First-principles data

PtFe [Pm3̄m], on the lattice of CoFe
functional: PBEsol
calculated energy band gap: 0.00 eV
lab value: unstrained PtFe (P4/mmm): band gap 0 eV (metallic, no gap)

IrCo₂Cu₂Al₁₀ [P4mm], +3% biaxial strain in the (001) plane, other dimensions held
functional: rSCAN
N(E) within ~0.4 eV of EF: 0.417 states/eV per atom

ordered In₀.₇₅Ga₀.₂₅P₀.₇₅As₀.₂₅ [R3m], +2% biaxial strain in the (0001) plane, other dimensions held
functional: PBEsol
mean nearest-neighbour distance: 2.516 angstrom
min. P–1NN distance: 2.372 angstrom
d_max from P to its first coordination shell: 2.568 angstrom

Ag [Fm-3m]
functional: PBEsol
bulk modulus B0: 116 GPa
lab value: bulk modulus 101 GPa (fcc, 298 K)

ordered Hf₀.₅Zr₀.₅GeO₄ [Amm2], on the lattice of HfZrTi2O8
functional: PBEsol
mean nearest-neighbour distance: 1.963 angstrom
⟨d⟩ from the Ge site to its 4 NNs: 1.940 angstrom

SnCd₄S₄Se [I4̄m2]
functional: PBE
calculated energy band gap: 0.70 eV

RuCoPtNi [Pmmm]
functional: PBEsol
formation energy from the elements: 0.10 eV atom⁻¹

MnP-type iron monophosphide [Pnma]
functional: vdW-DF-cx
remark: doubtful: it includes the strain energy of another functional's geometry
formation energy from the elements: -0.69 eV atom⁻¹
lab value: formation enthalpy -30 kcal/mol (298 K)

CoIr₂ [P3̄m1], +2% biaxial strain in the (0001) plane
functional: LDA
magnetization M: 0.46 μB/atom

thallium(I) fluoride [F4̄3m]
functional: PBE
remark: without LO-TO splitting
ω_max(Γ): 137 cm⁻¹

KBiZr₂O₆ [I4̄2m]
functional: r2SCAN+rVV10
atomic volume: 13.6 A^3/atom

PtNiAl₃ [P3m1]
functional: r²SCAN
remark: doubtful: it includes the strain energy of another functional's geometry
formation energy from the elements: -0.86 eV atom⁻¹

BaPbZr₂O₆ [Pmm2]
functional: MACE-MPA-0 (machine-learned potential)
remark: without LO-TO splitting
ω_max(Γ): 690 cm⁻¹

MgZn₂O₃ [P3m1], -3% biaxial strain in the (10-10) plane
functional: MACE-MPA-0+D3(BJ) (machine-learned potential)
atomic volume: 11.7 A^3/atom

BaSnZr₂O₆ [Pmm2], +1% biaxial strain in the (001) plane
functional: PBE0@PBE
calculated lowest direct band-gap energy E_dir: 4.796 eV

WNbS4 [P-6m2]
functional: SevenNet-l3i5 (machine-learned potential)
remark: doubtful: it includes the strain energy of another functional's geometry
formation energy from the elements: -0.90 eV atom⁻¹

HfZrSn2Te8, sheet, -0.75% biaxial strain in its plane
functional: LDA
N(E) within ~0.2 eV of EF: 0.376 states/eV per atom

Ta2NbSi6 [C222]
functional: PBE
atomic volume: 14.7 A^3/atom

Ag₂CuHgAs₂S₆ [P1]
functional: PET-OMat-S (machine-learned potential)
remark: without LO-TO splitting
ω_max(Γ): 340 cm⁻¹

ordered Ga₀.₅Al₁.₅O₃ [R3], +3% shear strain between [11-20] and [1-100]
functional: HSE06@PBE
calculated lowest direct band-gap energy E_dir: 6.651 eV
lab value: Ga0.5Al1.5O3 (alloy, R-3c): band gap 7.88 eV (film, XPS energy-loss onset)

Mg₂ScTaO₆ [Pmm2]
functional: PBE
remark: without LO-TO splitting
ω_max(Γ): 831 cm⁻¹

YGa₂ [P6/mmm], -3% uniaxial strain along [0001]
functional: LAK
atomic volume: 21.1 A^3/atom
lab value: unstrained YGa2 (P6/mmm): volume 21.10 Å³/atom (diffraction)

GaInO₃ [R3c]
functional: PBE
unit cell dimension a: 5.330 angstrom
c-axis length: 14.04 angstrom
density: 6.705 g cm⁻³
mean nearest-neighbour distance: 2.001 angstrom
min. Ga–1NN distance: 1.965 angstrom
d_max from Ga to its first coordination shell: 2.149 angstrom

Sn3PbS2Se2, sheet, -0.75% biaxial strain in its plane
functional: PBE
remark: doubtful
ionisation energy: 4.30 eV